DFT results

We ran GGA-PBE on ZnCuSrGe2 (I-4m2) and found that its density of states within about 0.2 eV of the Fermi level is 0.242 states/eV per atom.
In experiments on GaPtLi2 (F-43m), the volume is 13.97 Å³/atom (diffraction). We ran DFT-LDA on GaPtLi2 (F-43m) and found that its volume is 13 Å³/atom.
We ran DFT-LDA on ordered Sn0.2Ge0.8Te (Cm) (+1.2% uniaxial strain along [100]) and found that its volume is 27 Å³/atom.
When Co2RuNb (Pmm2) (-0.5% uniaxial strain along [100]) is calculated with GGA-PBEsol, the lattice constant a is 3.666 Å, the lattice constant b is 3.692 Å, the lattice constant c is 11.05 Å, the density is 10.39 g/cm³, the mean distance to the nearest neighbour is 2.574 Å and the shortest distance from Nb to its first shell of neighbours is 2.528 Å.
We ran PBEsol0 on NiV2O6 (P-1) and found that its magnetic moment is 0.2 μB/atom.
When LiAgCl2 (R-3m) (+0.5% uniaxial strain along [0001]) is calculated with PBE+D3, the volume is 19 Å³/atom.
We ran LAK on PtPdNi2 (Cm) (no spin) (remark: doubtful: it includes the strain energy of another functional's geometry) and found that its energy relative to the ferromagnetic start is 304.2 meV per Ni atom.
We ran GGA-PBEsol on TiHfY2O7 (Cm) (+0.5% biaxial strain in the (100) plane) (remark: doubtful: the k-points may have missed a band edge, or a crossing of bands) and found that its electron effective mass is 4.06 m_e.